With HSE06+D3, we obtain for C5FeO5 (C2/c, no. 15) a lattice constant a of 11.72 Å, a lattice constant b of 6.750 Å, a lattice constant c of 9.303 Å, a density of 1.860 g/cm³, a mean distance to the nearest neighbour of 1.202 Å and a β of the conventional cell of 108.1 °. Experiment gives it a = 11.71, b = 6.8, c = 9.28 Å (X-ray diffraction, on the paper's own axes).
Calculations on rhombohedral AgBiSe2 (at 6 gigapascals) with HSE06 hybrid DFT yield a calculated band gap of 0.67 eV. As measured, AgBiSe2 (P-3m1) at ambient pressure has a band gap of 0.6 eV (at an unstated temperature).
With HSE06 hybrid DFT, we obtain for BaZrPbO5 (C2/c, no. 15) (+0.5% equibiaxial strain in (100)) a lattice constant a of 7.391 Å, a lattice constant b of 10.05 Å, a lattice constant c of 7.913 Å, a density of 6.345 g/cm³, a mean distance to the nearest neighbour of 2.126 Å and a shortest distance from Pb to its first shell of neighbours of 2.043 Å.
Calculations on Zr3Ir2PdAl3 (P-62m, no. 189) with TPSS yield a density of states within about 0.2 eV of the Fermi level of 0.424 states/eV per atom.
With DFT (PBEsol), we obtain for Cu2ZnSnS4 (Pmn21) (-2.4% biaxial strain in the (010) plane) a volume of 19.0 Å³ per atom. Experimentally, unstrained Cu2ZnSnS4 (I-4) has a volume of 20.02 Å³/atom (293 K, diffraction).
With HSE06 hybrid DFT, we obtain for MoSnTe4 (Cmc21) a calculated band gap of 0.00 eV.
Calculations on C8H6N2O2Se4 (P-1, no. 2) with HSE06+D3(BJ) (remark: doubtful: it includes the strain energy of another functional's geometry) yield an energy of formation of -0.06 eV per atom.
With DFT (PBEsol), we obtain for Pt3Cu2 (R-3m) (at 10 GPa) a density of states within about 0.2 eV of the Fermi level of 0.788 states/eV per atom.
Calculations on In2Al3P5 (R3m, no. 160) (-1.5% equibiaxial strain in (10-10)) with SevenNet-l3i5+D3(BJ) (machine-learned potential) yield a volume of 21.7 Å³ per atom.
With DFT (PBEsol), we obtain for CaCoSb2 (P4/nmm, no. 129) a net moment of 0.15 μB per atom.
With HSE06+D3, we obtain for C9H4IN3S2 (P21/c, no. 14) a density of 2.106 g/cm³, a mean distance to the nearest neighbour of 1.302 Å, a lattice constant a of 4.841 Å, a lattice constant b of 21.04 Å, a lattice constant c of 10.72 Å and a β of the conventional cell of 94.14 °.
Calculations on MoMn3S4 (P-43m, no. 215) with MACE-MPA-0 (machine-learned potential) yield a shear modulus (Hill average) of 4.60 GPa, a Young's modulus (Hill average) of 12.93 GPa, an elastic constant C11 of 47.81 GPa, an elastic constant C12 of 10.70 GPa, an elastic constant C44 of 0.80 GPa and a Poisson's ratio (Hill average) of 0.407.
With PBE+U, we obtain for MgV2F12 (I-42d, no. 122) a net moment of 0.00 μB per atom.
With r2SCAN meta-GGA, we obtain for Hf2ZrCrN4 (Pmmm, no. 47) a density of states within about 0.2 eV of the Fermi level of 0.296 states/eV per atom, a spin polarisation near the Fermi level of 1.75 %, a shear modulus (Hill average) of 162.5 GPa, a Young's modulus (Hill average) of 403.1 GPa, a largest spin moment on one atom of 2.752 μB and a Poisson's ratio (Hill average) of 0.240.
Calculations on Mg2Cd3S3Te2 (R3m, no. 160) with r2SCAN meta-GGA yield a hole mass (harmonic mean over directions) of 0.366 m_e, a shear modulus (Hill average) of 16.17 GPa, a Young's modulus (Hill average) of 43.68 GPa, an elastic constant C11 of 75.61 GPa and an elastic constant C12 of 36.70 GPa.
Calculations on BaPbSn2O6 (R32, no. 155) with SevenNet-l3i5 (machine-learned potential) yield an energy of formation of -1.78 eV per atom.